Computed values

We ran r2SCAN on HoOI in P4/nmm (remark: 4f levels left out) and found that its theoretical band gap is 3.89 eV.
We ran HSE06 on Sr2CeRuO6 (strontium cerium ruthenium oxide) in P2_1/c and found that its theoretical band gap is 1.93 eV.
Experiment gives GaTaO4 (P2/c) a band gap of 4.61 eV (powder, diffuse reflectance). We ran HSE06 on wolframite-type GaTaO4 in P2/c and found that its theoretical band gap is 5.15 eV.
When ordered Mg0.75Zn0.25Te in I-42m is calculated with HSE06, the theoretical band gap is 2.92 eV.
When CsYSc4Zr2N8 in P6_3/mmc is calculated with r2SCAN, the theoretical band gap is 0.81 eV.
When TlMg3Zn8Te12 in P1 is calculated with HSEsol, the theoretical band gap is 0.85 eV.
When (H3O)Ti2O3(HF)F3·2H2O in P2_1 is calculated with HSE06, the theoretical band gap is 3.62 eV.
We ran G0W0 with spin-orbit coupling on RbAg2VSe3S in C2 and found that its theoretical band gap is 1.64 eV.
When Zr3GaN (zirconium gallium nitride) in Cmcm is calculated with HSE06, the theoretical band gap is 0.00 eV.
We ran r2SCAN on MgZn7O8 in Cm and found that its theoretical band gap is 1.54 eV.
When Be3Hf2O7 in P-421m is calculated with HSE06, the theoretical band gap is 5.60 eV.
When Mg3Sc10N12 (magnesium scandium nitride) in R3 is calculated with r2SCAN, the theoretical band gap is 1.17 eV.